First-principles data

YFe3Ga2 (P6/mmm) was studied in GGA-PBE, where its a-axis lattice constant equals 8.899 Å and its unit-cell parameter c equals 4.070 Å.
Within GGA-PBEsol, Al6CuRh (P-6m2) (external pressure of 2.5 GPa) is found to have an a-axis lattice constant of 4.274 Å, a unit-cell parameter c of 7.522 Å, a calculated density of 4.581 g/cc, an average nearest-neighbor distance of 2.461 Å and an average distance from the Rh site to its 11 nearest neighbors of 2.647 Å.
AlScGeO (R-3m) was studied in r²SCAN, where its a-axis lattice constant equals 3.844 Å, its unit-cell parameter c equals 30.43 Å, its calculated density equals 4.108 g/cc and its average nearest-neighbor distance equals 2.118 Å.
Sc4InN5 (R-3m) (+0.8% biaxial strain in the (0001) plane) was studied in GGA-PBE, where its a-axis lattice constant equals 3.257 Å, its unit-cell parameter c equals 39.13 Å, its calculated density equals 5.054 g/cc, its average nearest-neighbor distance equals 2.277 Å, its shortest In–neighbor distance in the first coordination shell equals 2.337 Å and its longest In–neighbour distance in the first coordination sphere equals 2.337 Å.
Within r²SCAN, β-AlLi (Fd-3m) (external pressure of 7.5 GPa) is found to have an a-axis lattice constant of 6.086 Å, a calculated density of 1.999 g/cc, an average nearest-neighbor distance of 2.635 Å, a shortest Al–neighbor distance in the first coordination shell of 2.635 Å, a longest Al–neighbour distance in the first coordination sphere of 2.635 Å and a dilatation ΔV/V of -11.07 %. Experiment gives AlLi (δ, cubic, Fd-3m) at ambient pressure a density of 1.725 g/cm³. Experiment gives AlLi (Fd-3m) at ambient pressure a = 6.36 Å.
Within GGA-PBEsol, Ru2CeSi2 (I4/mmm) is found to have an a-axis lattice constant of 4.154 Å, a unit-cell parameter c of 9.593 Å, a calculated density of 7.993 g/cc, an average nearest-neighbor distance of 2.530 Å, a shortest Ru–neighbor distance in the first coordination shell of 2.369 Å and a longest Ru–neighbour distance in the first coordination sphere of 2.369 Å. As measured, Ru2CeSi2 (I4/mmm) has a = 4.185, c = 9.794 Å (diffraction).
Within r²SCAN, Y3Sc2In3N8 (Cm) (+1% biaxial strain in the (010) plane) is found to have an a-axis lattice constant of 22.20 Å, a b of 3.331 Å, a unit-cell parameter c of 5.794 Å, a calculated density of 6.333 g/cc, an average nearest-neighbor distance of 2.333 Å and a shortest In–neighbor distance in the first coordination shell of 2.326 Å.
Ba2TiPbO6 (Fm-3m) was studied in GGA-PBEsol (remark: doubtful: the cell's symmetry or starting geometry may have kept it from a lower structure), where its a-axis lattice constant equals 8.232 Å.